Computed values

OFR2 gives Zr2TaTe6 (C2/m, no. 12) (shear strain of +1.5% between the [100] and [010] directions) a density of electronic states g(E) within roughly 0.2 eV on either side of the Fermi level of 0.465 states/eV per atom.
r²SCAN gives VMoPd10 (C2/m, no. 12) a density of electronic states g(E) within roughly 0.4 eV on either side of the Fermi level of 0.934 states/eV per atom, a spin polarisation in the vicinity of the Fermi level of 10.51 % and a max. atomic spin moment ms of 1.723 μ_B.
r²SCAN gives Ba2Cu2Cd2Te5 (P1, no. 1) (at 1 GPa) a direction-averaged hole mass mh (harmonic mean) of 0.415 m_0.
PET-OMAD-S (machine-learned potential) gives NbMoIr6 (P-6m2, no. 187) a bulk modulus B0 of 340 GPa.
HSE06 predicts that Zr6NiBi2 (P-62m, no. 189) has a volume of 21.9 Å³/atom.
HSE06 predicts that Ta2Nb2CN3 (Cm, no. 8) has a density of electronic states g(E) within roughly 0.2 eV on either side of the Fermi level of 0.254 states/eV per atom.
PET-OMat-S (machine-learned potential) predicts that Ge7Si4C3 (R3m, no. 160) has an E_form of 0.40 eV atom⁻¹.
PBEsol gives Pd4PtTe (C2/m) a calculated bandgap energy of 0.00 eV.
HSE06 predicts that Si2CN4 (Aea2, no. 41) ([010] axis strained uniaxially by -1%) has a lattice parameter along the a axis of 5.524 Å, a b-axis length of 13.76 Å, a lattice parameter c of 4.870 Å, a density of 2.229 g/cm^3, a ⟨dNN⟩ of 1.485 Å and a smallest first-neighbour distance of nitrogen of 1.196 Å. Measurements on Si2CN4 (Aea2) find a = 5.44, b = 13.58, c = 4.81 Å (powder, diffraction, on the paper's own axes).
LDA predicts that ordered ZnPb2I5.5Br0.5 (Pm, no. 6) has a CBM effective mass of 0.32 m_0.
PBEsol gives Rb2Sn2O3 (R-3m, no. 166) (shear strain of +3.6% between the [1-100] and [0001] directions) (remark: without LO-TO splitting) a highest phonon wavenumber at q = 0 (without LO–TO splitting) of 674 cm⁻¹.
MVS predicts that Mo2CoPtAl8 (R3, no. 146) ((10-10) biaxial strain, ε = -1.5%) has a density of electronic states g(E) within roughly 0.4 eV on either side of the Fermi level of 0.345 states/eV per atom.
PET-OMat-S (machine-learned potential) predicts that zinc carbodiimide (P63/mmc, no. 194) has a bulk modulus B0 of 100 GPa.
LDA predicts that PbZn2SnSe4 (Pmmm, no. 47) (remark: doubtful: it includes the strain energy of another functional's geometry) has an E_form of -0.30 eV atom⁻¹.
HSE06 gives Hf2VIn (P4/mmm, no. 123) ((001) biaxial strain, ε = +1%) a density of electronic states g(E) within roughly 0.2 eV on either side of the Fermi level of 0.593 states/eV per atom and a Fermi-surface average of vF of 5.309 10⁵ m/s.
PET-OMAD-S (machine-learned potential) predicts that ordered Hg0.4Mg0.6S0.8Se0.2 (R3m, no. 160) (shear strain of +1.5% between the [11-20] and [0001] directions) has an energy difference ΔE with respect to the unstrained lattice of 0.205 meV atom⁻¹ and a σ_shear of 0.188 GPa.
PBEsol predicts that tungsten digermanide (I4/mmm, no. 139) has a density of electronic states g(E) within roughly 0.2 eV on either side of the Fermi level of 0.283 states/eV per atom and a Fermi-surface average of vF of 4.623 10⁵ m/s.
LDA predicts that TiAg (Pm-3m, no. 221) (keeping the TiCo lattice) has a density of electronic states g(E) within roughly 0.2 eV on either side of the Fermi level of 1.501 states/eV per atom and a Fermi-surface average of vF of 2.912 10⁵ m/s.
PET-MAD-S 1.6+D3(BJ) (machine-learned potential) predicts that bismuth selenide chloride (P21/m, no. 11) has a volume of 29.8 Å³/atom.
r²SCAN gives La6GeBi2 (Amm2) a volume of 33.0 Å³/atom.
DD-RSH-CAM predicts that PbAg2GeO4 (I222, no. 23) has a calculated bandgap energy of 2.39 eV.
PBEsol predicts that CsHgSbCl6 (P312, no. 149) has a VRH shear modulus G of 3.29 GPa, a VRH-averaged elastic modulus E of 9.14 GPa, an elastic stiffness constant C11 of 22.38 GPa, an elastic stiffness constant C12 of 17.46 GPa and an elastic stiffness constant C13 of 10.58 GPa.
PET-MAD-S 1.6 (machine-learned potential) gives CsZnBi (P4/nmm) a softest optical mode frequency at q = 0 (negative if unstable) of 37.16 cm⁻¹.
PBEsol gives ordered In0.5Ga0.5AlO3 (Cm, no. 8) a softest optical mode frequency at q = 0 (negative if unstable) of 65.76 cm⁻¹, an average ε∞ of 3.980 and a mean long-wavelength refractive index of 1.995.